Calculated properties

MgNbOsAl (F-43m) was studied in LDA (remark: without LO-TO splitting), where its maximum zone-center phonon frequency (no LO-TO splitting) equals 367 cm⁻¹.
YCo2Mg3 (No. 191) was studied in MACE-MPA-0 (machine-learned potential) (remark: without LO-TO splitting), where its maximum zone-center phonon frequency (no LO-TO splitting) equals 396 cm⁻¹.
Within MACE-MPA-0 (machine-learned potential), Ba3Lu2O6 (No. 139) (remark: without LO-TO splitting) is found to have a maximum zone-center phonon frequency (no LO-TO splitting) of 537 cm⁻¹.
TaWNiAl (No. 216) was studied in EAM (force field) (remark: without LO-TO splitting), where its maximum zone-center phonon frequency (no LO-TO splitting) equals 249 cm⁻¹.
InGa4Al2Sb7 (No. 160) was studied in MACE-MPA-0 (machine-learned potential) (remark: without LO-TO splitting), where its maximum zone-center phonon frequency (no LO-TO splitting) equals 283 cm⁻¹.
Within PET-MAD-S 1.6+D3(BJ) (machine-learned potential), CCl3F3Pb (No. 12) (remark: without LO-TO splitting) is found to have a maximum zone-center phonon frequency (no LO-TO splitting) of 1210 cm⁻¹.
CaMnAl6 (No. 123) was studied in HSE (remark: doubtful; without LO-TO splitting), where its maximum zone-center phonon frequency (no LO-TO splitting) equals 392 cm⁻¹.
Hg5Se2Te3 (No. 71) was studied in PET-OMat-S (machine-learned potential) (remark: without LO-TO splitting), where its maximum zone-center phonon frequency (no LO-TO splitting) equals 119 cm⁻¹.
Pb2Zn6Se4Te3S (No. 42) was studied in PET-OMat-S (machine-learned potential) (remark: without LO-TO splitting), where its maximum zone-center phonon frequency (no LO-TO splitting) equals 290 cm⁻¹.
Within PET-OMat-S (machine-learned potential), PdCu5P (P4/mmm) (remark: without LO-TO splitting) is found to have a maximum zone-center phonon frequency (no LO-TO splitting) of 304 cm⁻¹.
Within GGA-PBEsol, Ti2ZrMoC4 (No. 12) (remark: without LO-TO splitting) is found to have a maximum zone-center phonon frequency (no LO-TO splitting) of 706 cm⁻¹.
Within GGA-PBEsol, PuRh3 (Pm-3m) (+1.2% biaxial strain in the (111) plane) (remark: without LO-TO splitting) is found to have a maximum zone-center phonon frequency (no LO-TO splitting) of 179 cm⁻¹.
Within GGA-PBEsol, Fe5Ni6Si (C2/m) (remark: without LO-TO splitting) is found to have a maximum zone-center phonon frequency (no LO-TO splitting) of 342 cm⁻¹.
Within SOGGA, RuNiPtGa (F-43m) (remark: without LO-TO splitting) is found to have a maximum zone-center phonon frequency (no LO-TO splitting) of 207 cm⁻¹.
Ti3V3MoCo (No. 148) was studied in GGA-PBEsol (remark: without LO-TO splitting), where its maximum zone-center phonon frequency (no LO-TO splitting) equals 335 cm⁻¹.
Within rVV10, C2H6Br5SeTa (No. 36) (remark: without LO-TO splitting) is found to have a maximum zone-center phonon frequency (no LO-TO splitting) of 3092 cm⁻¹.
Within GFN1-xTB (tight binding), W8Re (No. 139) (remark: without LO-TO splitting) is found to have a maximum zone-center phonon frequency (no LO-TO splitting) of 195 cm⁻¹.
Mg2Y3 (No. 123) was studied in GGA-PBEsol (remark: without LO-TO splitting), where its maximum zone-center phonon frequency (no LO-TO splitting) equals 230 cm⁻¹.
Within Stillinger-Weber (force field), Hg4STe3 (No. 215) (remark: without LO-TO splitting) is found to have a maximum zone-center phonon frequency (no LO-TO splitting) of 321 cm⁻¹.
Within PET-OMat-S (machine-learned potential), AgCu5 (No. 155) (remark: without LO-TO splitting) is found to have a maximum zone-center phonon frequency (no LO-TO splitting) of 230 cm⁻¹.
Within GGA-PBEsol, CuAu-ordered CuInS2 (remark: without LO-TO splitting) is found to have a maximum zone-center phonon frequency (no LO-TO splitting) of 304 cm⁻¹. As measured, CuInS2 (I-42d) has a highest zone-centre phonon of 328 cm⁻¹ (infrared spectroscopy).
Within rVV10, C32H34N2O2S2 (No. 2) (at 1.5 GPa) (remark: doubtful: the cell isn't fully relaxed; without LO-TO splitting) is found to have a maximum zone-center phonon frequency (no LO-TO splitting) of 3165 cm⁻¹.
Within PET-OMat-S (machine-learned potential), Ti2MoGa2 (No. 127) (remark: without LO-TO splitting) is found to have a maximum zone-center phonon frequency (no LO-TO splitting) of 344 cm⁻¹.
Ag2LaSbTe3S (No. 6) was studied in PET-OMat-S+D3(BJ) (machine-learned potential) (remark: without LO-TO splitting), where its maximum zone-center phonon frequency (no LO-TO splitting) equals 227 cm⁻¹.